MACE-MPA-0+D3(BJ) (machine-learned potential) gives BaPbHf$_{2}$O$_{6}$ (space group Pmm2) a cell volume per atom of 14.5 A^3/atom.
DFT-PBEsol gives In (space group C2/m) a cell volume per atom of 25.8 A^3/atom. In the lab, In (I4/mmm) shows a volume of 26.14 Å³/atom (diffraction).